First-principles data

## Ba2GeAs2 in P21/c, No. 14
hybrid DFT (HSE06) results
calculated energy gap: 0.1 eV

## ScSbO4 in Cmmm, No. 65
hybrid DFT (HSE06) results
calculated energy gap: 3.5 eV

## rock-salt SnTe in Fm-3m
hybrid DFT (HSE06) results
calculated energy gap: 0.2 eV
expt.: band gap 0.18 eV

## NaInGe2O6 pyroxene
DFT (r2SCAN) results
calculated energy gap: 3.3 eV

## SrSi4O9 in P321, No. 150
hybrid DFT (HSE06) results
calculated energy gap: 6.6 eV

## RhGe15Te8Se8 in P1
hybrid DFT (HSE06) results
calculated energy gap: 0.7 eV

## calcium tin iodide CaSn2I6 in R-3m, No. 166
G0W0 with spin-orbit coupling results
calculated energy gap: 2.8 eV

## sodium lanthanum antimonide NaLaSb in P63/mmc, No. 194
hybrid DFT (HSE06) results
calculated energy gap: 0.0 eV

## potassium bismuth oxide KBiO2 in C2/c, No. 15
an optimally tuned hybrid with spin-orbit coupling results
calculated energy gap: 3.3 eV

## Ba2ZnO3 in C2/c
DFT (r2SCAN) results
calculated energy gap: 3.4 eV

## BaSbO2Cl in Cmcm, No. 63
DD-r²SCANH with spin-orbit coupling results
calculated energy gap: 5.0 eV

## Ca-Rh-Bi compound CaRhBi in Pnma, No. 62, spin polarization neglected
DFT (r2SCAN) results
calculated energy gap: 0.0 eV

## La16Mo7TeO48 in Cm
hybrid DFT (HSE06) results
calculated energy gap: 4.5 eV

## calcium mercury oxide CaHgO2 in R-3m, No. 166
DFT (r2SCAN) results
calculated energy gap: 2.8 eV

## ThGeO4 in I41/amd
hybrid DFT (HSE06) results
calculated energy gap: 5.8 eV

## Sb8Se9S3 in P-1, No. 2, start: r²SCAN
GW (G₀W₀@r²SCAN) results
calculated energy gap: 1.6 eV

## KVO3 in Pbcm
hybrid DFT (HSE06) results
calculated energy gap: 4.7 eV
expt.: band gap 3.1 eV (powder, 295 K, diffuse reflectance)

## Ca-Zn compound Ca2Zn7 in R-3m, No. 166
DFT (r2SCAN) results
calculated energy gap: 0.0 eV

## thortveitite-type indium disilicate
DD-RSH-CAM with spin-orbit coupling results
calculated energy gap: 6.5 eV

## La2Ce2O7 (lanthanum cerate) in Fd-3m, No. 227
hybrid DFT (HSE06) results
calculated energy gap: 4.1 eV

## Ba(BrO3)2 in C2/c
hybrid DFT (HSE06) results
calculated energy gap: 6.2 eV

## zinc tantalum oxide Zn4Ta2O9 in P-3c1, No. 165
hybrid DFT (HSE06) results
calculated energy gap: 4.8 eV

## Hg2CdTe2S in Imm2, No. 44
r²SCAN+rVV10 results
calculated energy gap: 0.0 eV

## CaNbO4 in P21/c
HSEsol results
calculated energy gap: 4.2 eV